Computed values

r²SCAN gives defect chalcopyrite ZnGa$_2$Te$_4$ in I$\bar{4}$ an E$_{form}$ of -0.47 eV per atom.

As measured, CuNbO3 (C2/m) has a volume of 13.54 Å³/atom (diffraction). r²SCAN+U predicts that CuNbO$_3$ in C2/m has an atomic volume of 13.8 Å^3/atom.